Calculated properties

| Compound | Space group | Case | Functional | Remark | Result | observed |
|---|---|---|---|---|---|---|
| ordered Ta0.375Nb0.625N | P3m1 | (0001)-plane biaxial strain: +3%, cell clamped out of plane | GGA-PBEsol | - | density of states within about 0.4 eV of the Fermi level 0.122 states/eV per atom; energy relative to the unstrained cell 46.65 meV/atom; mean in-plane stress, positive in tension 22.09 GPa | - |
| CaZnAsI | R3m | - | GGA-PBE | - | hole mass (harmonic mean over directions) 0.192 m_e; shear modulus (Hill average) 9.25 GPa; Young's modulus (Hill average) 24.08 GPa | - |
| cubic perovskite PbZrO3 | - | - | r²SCAN | - | volume 14.3 Å³/atom | PbZrO3 (Pbam): volume 14.25 Å³/atom (300 K, diffraction) |
| GaZn | P4/mmm | - | LDA | - | density of states within about 0.2 eV of the Fermi level 0.373 states/eV per atom | - |
| NaHgCrF6 | P4_2nm | - | PBE+U | - | net moment 0.33 μB/atom | - |
| ordered Hf0.25Ti0.75O2 | C222 | under uniaxial strain of +2.25% in the [100] direction | revPBE | doubtful | hole mass (harmonic mean over directions) 2.283 m_e | - |
| CoAuAg2 | Pmm2 | NSP calculation | LDA | doubtful: it includes the strain energy of another functional's geometry | energy relative to the ferromagnetic start 200.5 meV per Co atom | - |
| rock-salt AlN | - | +0.8% isotropic strain within the (111) plane | GGA-PBE | - | calculated band gap 4.45 eV | unstrained AlN (2H, P63mc): band gap 6.2 eV (direct) |